Simulation summary

1. monoclinic Cu2SiS3, +1.5% equibiaxial strain in (001): PET-OMat-S+D3(BJ) (machine-learned potential) energy relative to the unstrained structure 3.866 meV/atom, mean in-plane stress σ_∥ (positive = tensile) 2.442 GPa
2. CdPb2SnS4 [C2/m, no. 12]: r2SCAN meta-GGA CBM effective mass 0.27 m_0
3. Cu3ZnAl2 [Immm, no. 71]: DFT (PBEsol) density of electronic states g(E) within roughly 0.4 eV on either side of the Fermi level 0.190 states/eV per atom, E − E(Imma ordering) 0.062 meV/atom
4. Sr2WTiO6 [C2/m, no. 12], under uniaxial strain of -1.6% in the [100] direction: HSE06 hybrid DFT density of electronic states g(E) within roughly 0.2 eV on either side of the Fermi level 0.240 states/eV per atom, energy relative to the unstrained structure 2.401 meV/atom, uniaxial stress (tension positive) -3.940 GPa
5. C14H12N2O4 [P-1, no. 2], +0.8% equibiaxial strain in (001): PET-OMAD-S+D3(BJ) (machine-learned potential) mean atomic volume 9 Å³ per atom; vs lab value: unstrained C14H12N2O4 (P-1): volume 9.58 Å³/atom (150 K, diffraction)
6. Li4SiGeS6 [P1, no. 1]: MS2 (remark: doubtful) hole conductivity effective mass (directional harmonic mean) 2.209 m_0
7. HfCrN [P4/nmm, no. 129]: DFT-LDA mean atomic volume 11 Å³ per atom
8. FePt3Ni12 [P4/mmm]: MACE-MPA-0 (machine-learned potential) lowest zone-centre optic mode frequency (negative when imaginary) 66.65 cm⁻¹
9. La2Ir3CuZn4 [P-4m2, no. 115]: DFT-LDA (remark: doubtful) density of electronic states g(E) within roughly 0.2 eV on either side of the Fermi level 0.392 states/eV per atom
10. C3H9ClSi [P21/m, no. 11], applied [001]–[010] shear of +3.6%: r2SCAN+D3(BJ) CBM effective mass 0.54 m_0
11. Rb3SiH7 [P4/mbm, no. 127]: vdW-DF calculated energy band gap 3.0 eV
12. NiAlSn [F-43m, no. 216]: HSE06 hybrid DFT formation enthalpy -0.4 eV per atom